We ran mBJ on In3GaAlSb5 (space group P1) (Cm order with 37% unlike pairs) and found that its computed bandgap is 0.39 eV.
We ran PBE+D3 on defect chalcopyrite ZnIn2Te4 (+1.6% equibiaxial strain in (001), other strain components zero) and found that its ΔE vs. the undeformed cell is 3.310 meV atom⁻¹ and its mean in-plane normal stress in the tension-positive convention is 0.941 GPa.
When trigonal AgAuCuIn (space group P3m1) is calculated with DFT-PBE (remark: doubtful), the average Fermi velocity is 10.31 10⁵ m/s.
We ran r2SCAN+rVV10 on SrSnBr4 (space group P4/nmm) (at 3 GPa) and found that its hole effective mass mh* harmonically averaged over directions is 0.853 m0.
When hexagonal KGaGeO4 (space group P6_3) is calculated with DFT-PBEsol, the CBM effective mass is 0.39 m0.
When rhombohedral Co3GeSi4 (space group R3) is calculated with MACE-MPA-0 (machine-learned potential) (remark: doubtful: it relaxed to a cell whose proportions differ from the given one's by over 8%), the volume per atom is 12.0 Å³/atom.
When a freestanding sheet of BiAsS3 is calculated with TPSS, the valence band maximum below the vacuum level is 5.86 eV.
We ran PBE+D3(BJ) on hexagonal NbW2MoSe8 (space group P-6m2) and found that its volume per atom is 20.1 Å³/atom.
We ran PET-OMat-S (machine-learned potential) on monoclinic ordered Sn0.0625Si0.4375Ge0.5 (space group Pm) (biaxially strained by -1% in the (100) plane) and found that its volume per atom is 22.5 Å³/atom.
When vacancy-ordered double perovskite K2PtBr6 is calculated with TPSS, the CBM effective mass is 0.56 m0.
When wurtzite Si0.5Ge0.5 (space group P6_3mc) (ε_[11-20] = -3%, uniaxial) is calculated with DFT-PBE (remark: without LO-TO splitting), the highest Γ-point phonon frequency is 408 cm⁻¹. As measured, Si0.5Ge0.5 (diamond-type random alloy, Fd-3m) has a highest zone-centre phonon of 490 cm⁻¹ (film, 300 K, Raman scattering).
When Li6O2ClBr (space group P4/mmm) (+3.6% uniaxial strain along [001], other dimensions held) is calculated with DFT-PBE, the mean nearest-neighbour distance is 2.145 Å, the shortest center-to-vertex distance in the Li coordination polyhedron is 1.968 Å and the maximum first-shell bond length around lithium is 2.090 Å.